Calculated properties

1. Ge$_{11}$Sn in P3m1: MACE-MPA-0 (machine-learned potential) minimum optical phonon frequency ω$_{min}$ at the Γ point (imaginary modes negative) 36.79 1/cm
2. WTaC in P3m1: DFT (r2SCAN) D(E) averaged from about 0.2 eV below to about 0.2 eV above E$_F$ 0.316 states/eV per atom, Fermi-surface average of v$_F$ 6.983 10⁵ m/s
3. BaSrTi2O6 in Cm, +3% shear strain between [100] and [010]: WC (remark: doubtful) reciprocal of the direction-averaged inverse hole effective mass 1.171 m_0
4. InAuSe$_2$ in P3m1: DFT (PBE) (remark: doubtful: it includes the strain energy of another functional's geometry) E$_f$ -0.2 eV per atom
5. zinc blende AlP, -1% (110) biaxial strain: GW (G₀W₀@PBE) calculated band-gap energy 2.2 eV [experiment: unstrained AlP (F-43m): band gap 2.45 eV (300 K, indirect)]
6. AlScO$_3$ in C2/m, -0.75% uniaxial strain parallel to [100]: PET-OMat-S+D3(BJ) (machine-learned potential) average volume per atom 11 A^3/atom [experiment: unstrained AlScO3 (Pnma): volume 9.30 Å³/atom (diffraction)]
7. HfZrTi2O8 in C222, -1.5% biaxial strain in the (001) plane: PET-OMat-S (machine-learned potential) average volume per atom 13 A^3/atom
8. In$_4$Se$_3$S, two-dimensional (2D) nanosheet, isotropic in-plane strain of +2%: HSE06@PBE calculated E$_g$ (direct) 1.830 eV